Simulation summary

With GGA-PBEsol, we obtain for rhombohedral LiNbO<sub>3</sub> (R-3c) a density ρ of 5.205 g/cm^3, a nearest-neighbor distance averaged over all atoms of 1.870 Å, a lattice constant a of 5.190 Å, a lattice constant c of 12.13 Å and a Nb-site bond length averaged over the 3 nearest neighbours of 1.849 Å. Experimentally, it has a = 5.138, c = 13.499 Å (diffraction). Experimentally, LiNbO3 (R3c) has a density of 4.7 g/cm³ (single crystal, Li-deficient).

Calculations on cubic V<sub>3</sub>Co (Pm-3n) ((001) plane strained biaxially by +0.8%) with GGA-PBEsol yield a density ρ of 7.131 g/cm^3, a nearest-neighbor distance averaged over all atoms of 2.374 Å, a shortest V–neighbor distance in the first coordination shell of 2.291 Å, a longest V–neighbour distance in the first coordination sphere of 2.836 Å and an out-of-plane strain normal to (001) of -0.443 %.

With GGA-PBE, we obtain for elpasolite Rb<sub>2</sub>KGaF<sub>6</sub> (Fm-3m) a density ρ of 3.630 g/cm^3, a nearest-neighbor distance averaged over all atoms of 2.243 Å, a lattice constant a of 8.965 Å and a Ga-site bond length averaged over the 6 nearest neighbours of 1.929 Å. When it is measured, a = 8.807 Å (cubic Fm-3m).

With GGA-PBEsol, we obtain for hexagonal Lu (P6<sub>3</sub>/mmc) a density ρ of 10.56 g/cm^3, a nearest-neighbor distance averaged over all atoms of 3.335 Å, a lattice constant a of 3.444 Å, a lattice constant c of 5.354 Å and a Lu-site bond length averaged over the 12 nearest neighbours of 3.390 Å. In the lab, it shows a density of 9.842 g/cm³ (293 K, X-ray) and a = 3.504, c = 5.55 Å (A3 (hP2), 293 K).

Calculations on 1T-HfSe2 (P-3m1) with PBE+D3(BJ) yield a density ρ of 7.696 g/cm^3, a nearest-neighbor distance averaged over all atoms of 2.666 Å, a lattice constant a of 3.713 Å, a lattice constant c of 6.081 Å and a Se-site bond length averaged over the 3 nearest neighbours of 2.666 Å. Experimentally, it has a density of 7.46 g/cm³ and a = 3.75, c = 6.16 Å (X-ray diffraction).

Calculations on rhombohedral Sn<sub>2</sub>Pb<sub>2</sub>CGe<sub>3</sub> (R3m) with r2SCAN meta-GGA yield a density ρ of 6.762 g/cm^3, a nearest-neighbor distance averaged over all atoms of 2.515 Å, a lattice constant a of 4.237 Å, a lattice constant c of 41.78 Å and a Pb-site bond length averaged over the 4 nearest neighbours of 2.635 Å.

With rev-vdW-DF2, we obtain for hexagonal ZnSiN<sub>2</sub> (P-6m2) a density ρ of 4.149 g/cm^3, a nearest-neighbor distance averaged over all atoms of 1.834 Å, a lattice constant a of 3.177 Å, a lattice constant c of 5.562 Å and a Si-site bond length averaged over the 3 nearest neighbours of 1.834 Å.

Calculations on cubic PbF<sub>2</sub> (Aea2 (Aba2) before optimization) with GGA-PBEsol yield a density ρ of 7.941 g/cm^3, a nearest-neighbor distance averaged over all atoms of 2.554 Å, a lattice constant a of 5.897 Å and a closest interatomic contact involving lead of 2.554 Å. In the lab, it shows a density of 7658 kg/m³ (cubic, fluorite type (C1)) and a = 5.93 Å (CaF2 type (C1), phase stable above 200 C).